DFT results

Compound & Space group & Case & Functional & Remark & Average volume per atom [Å^3/atom] & measured \\
\hline
PtPd4Ag3Au & Imm2 & - & r2SCAN & - & 16 & - \\
Cu3FeNi3 & I4mm & - & PET-OMat-S (machine-learned potential) & - & 11 & - \\
Sc8Fe3RuPd4 & I4/mmm & - & r2SCAN & - & 17 & - \\
TlSbTe2 & R3m & - & r2SCAN & - & 35 & TlSbTe2 (R-3m): volume = 32.93 Å³/atom (diffraction) \\
SnPb2TeO4Br2 & Amm2 & +2.4% biaxial strain in the (100) plane & PBEsol & - & 20 & - \\
Cr2O6ScV & R3 & - & r2SCAN & not the ground state & 10 & - \\
Cu2MnSe4Si & I-42m & - & r2SCAN & - & 22 & - \\
KO & Cmce & -0.75% uniaxial strain along [100] & r2SCAN & - & 19 & unstrained KO (Cmce): volume = 19.10 Å³/atom (diffraction) \\